First-principles data

[HSE03] Y5Ti3N8 (space group I4/mmm), C2/m order with 58% unlike pairs: theoretical band gap = 0.00 eV
[DFT (LDA)] NbCoNiAl (space group F-43m, cubic): magnetic moment = 0.00 μB/atom
[DFT (LDA)] NaCl-type yttrium monoselenide: volume = 22.6 Å³/atom [measured: volume = 23.76 Å³/atom (diffraction)]
[GW (G0W0 from r2SCAN)] ordered Hf0.125Ti0.875O2 (space group P1, triclinic), +2% strain applied along the [001] axis: theoretical band gap = 3.91 eV